First-principles data

When PaHCl in R-3m, No. 166 is calculated with r²SCAN+rVV10, the reflectance trough wavelength is 480 nm and the dip reflectivity R_dip is 27 %.

Experiment gives Co(NH3)2Cl2 (Imma) a volume of 10.76 Å³/atom (diffraction). We ran r²SCAN+U+rVV10 on Co(NH3)2Cl2 in C2/m and found that its volume per atom is 10.6 Å³ per atom.

We ran DFT (r2SCAN) on Ta4VRu3 in Pmmm, No. 47 and found that its number of electrons in occupied 5d states per Ta atom is 3.8, its centroid of the occupied Ta 5d PDOS (EF = 0) is -3.27 eV, its number of electrons in occupied 3d states per V atom is 4.1, its centroid of the occupied V 3d PDOS (EF = 0) is -1.56 eV, its number of electrons in occupied 4d states per Ru atom is 7.3 and its centroid of the occupied Ru 4d PDOS (EF = 0) is -3.75 eV.

We ran DFT (r2SCAN) on Ta4Nb4Tc in I4/mmm, No. 139 and found that its number of electrons in occupied 5d states per Ta atom is 3.9, its centroid of the occupied Ta 5d PDOS (EF = 0) is -1.93 eV, its number of electrons in occupied 4d states per Nb atom is 4.3, its centroid of the occupied Nb 4d PDOS (EF = 0) is -1.70 eV, its number of electrons in occupied 4d states per Tc atom is 6.1 and its centroid of the occupied Tc 4d PDOS (EF = 0) is -2.34 eV.

We ran DFT (r2SCAN) on NbWIr6 in P4/mmm, No. 123 and found that its volume per atom is 14.7 Å³ per atom.

When Cu2Sn3 in P63/mmc, No. 194 is calculated with DFT (r2SCAN), the ε2 at 3 eV excluding the intraband (Drude) term is 11 and the ε2 at 5 eV excluding the intraband (Drude) term is 5.4.

We ran DFT (r2SCAN) on CaNiIn in Pnma and found that its nearest-neighbour bond length d(Ni–In) is 2.60 Å and its nearest-neighbour bond length d(Ca–Ni) is 3.00 Å.

When La2PtZn3Ga4 in P-4m2 is calculated with DFT (r2SCAN), the density of states at the Fermi energy is 0.38 per eV per atom.

We ran DFT (r2SCAN) on Ca3Tl5 in Cmcm, No. 63 and found that its C_abs/V of a small sphere in water (400–700 nm) is 21 μm²/μm³ and its C_abs/V of a small sphere in water (700–1350 nm) is 2.9 μm²/μm³.

We ran DFT (r2SCAN) on Mg3Au2Al in Immm, No. 71 and found that its volume per atom is 19.1 Å³ per atom.

We ran DFT (r2SCAN) on ScRuRhSi2 in I-4m2, No. 119 and found that its real dielectric function ε1(633 nm) is 4.1 and its ε″(633 nm) is 22.

We ran DFT (r2SCAN) on Ag2CuTe2S6 in C2/m, No. 12 and found that its electric field gradient Vzz at Te is 2.14 ×10²¹ V/m² and its Te-site field-gradient asymmetry parameter is 0.12.

When Ba9In4N in I4/m is calculated with DFT (r2SCAN), the ħω_p is 1.41 eV, the RMS Fermi velocity is 2.03 ×10⁵ m/s, the ρ0λ product is 57.0 ×10⁻¹⁶ Ω m², the smallest principal plasma frequency is 1.39 eV, the maximum plasma energy ħω_p is 1.46 eV and the resistivity scaling figure of merit ρλ for the best axis is 48.0 ×10⁻¹⁶ Ω m².

When Cs2AgPuBr6 in Fm-3m, No. 225 is calculated with r²SCAN+rVV10 shifted to the HSE06 gap, the absorption threshold for vertical transitions at α = 10 μm⁻¹ is 4.74 eV, the α at 589 nm (direct transitions only) is 0.00 per μm and the ideal PCE at 0.5 μm absorber thickness (direct transitions only) is 0.5 %.

We ran r²SCAN shifted to the HSE06 gap on Ga2S3 in Imm2, No. 44 and found that its computed E_onset − Eg is 0.41 eV, its absorption threshold for vertical transitions at α = 10 μm⁻¹ is 4.39 eV, its α at 589 nm (direct transitions only) is 0.00 per μm and its ideal PCE at 0.5 μm absorber thickness (direct transitions only) is 5.0 %.

We ran DFT (r2SCAN) on La4CoCu in P21/m, No. 11 and found that its 44 component of the elastic stiffness tensor in Voigt notation is 13.8 GPa, its 55 component of the elastic stiffness tensor in Voigt notation is 11.8 GPa, its 66 component of the elastic stiffness tensor in Voigt notation is 11.3 GPa, its 15 component of the elastic stiffness tensor in Voigt notation is -5.4 GPa, its 25 component of the elastic stiffness tensor in Voigt notation is 0.2 GPa and its 35 component of the elastic stiffness tensor in Voigt notation is -3.7 GPa.

When Ti2Fe21B6 in Fm-3m, No. 225 is calculated with r²SCAN+SOC, the spin magnetization μ₀M is 1.83 T.

We ran DFT (r2SCAN) on Ti6IrGa5 in Immm, No. 71 and found that its volume per atom is 15.3 Å³ per atom.

When C8H5KO4 in Pca21 is calculated with r²SCAN+rVV10 shifted to the HSE06 gap, the refractive index along the a axis at 589 nm is 1.79, the nb(589 nm) is 1.83 and the refractive index along the c axis at 589 nm is 1.60.

When MnRuIrAl in F-43m, No. 216 is calculated with DFT (r2SCAN), the bulk elastic modulus is 230 GPa.

We ran DFT (r2SCAN) on Mg2PtSn2 in P-1, No. 2 and found that its number of electrons in occupied 5d states per Pt atom is 9.2, its centroid of the occupied Pt 5d PDOS (EF = 0) is -3.74 eV, its number of electrons in occupied 5s states per Sn atom is 1.6, its centroid of the occupied Sn 5s PDOS (EF = 0) is -7.59 eV, its number of electrons in occupied 5p states per Sn atom is 3.3 and its centroid of the occupied Sn 5p PDOS (EF = 0) is -3.07 eV.

When Sr2RhGe2 in C2/m, No. 12 is calculated with DFT (r2SCAN), the avg. Im ε_inter for λ from 800 to 2500 nm is 18.

We ran DFT (r2SCAN) on Sr4Au9Al13 in P-6m2, No. 187 and found that its mean Bader charge on strontium atoms is 1.39 e, its mean Bader charge on gold atoms is -2.84 e and its mean Bader charge on aluminum atoms is 1.54 e.

We ran r²SCAN+U on BaSrCaFeO6 in F-43m, No. 216 and found that its orbital-resolved DOS at EF for Ba 5d (eV⁻¹ per Ba atom) is 0.043, its orbital-resolved DOS at EF for Sr 4d (eV⁻¹ per Sr atom) is 0.050, its orbital-resolved DOS at EF for Ca 3d (eV⁻¹ per Ca atom) is 0.014, its orbital-resolved DOS at EF for Fe 3d (eV⁻¹ per Fe atom) is 0.012 and its orbital-resolved DOS at EF for O 2p (eV⁻¹ per O atom) is 0.61.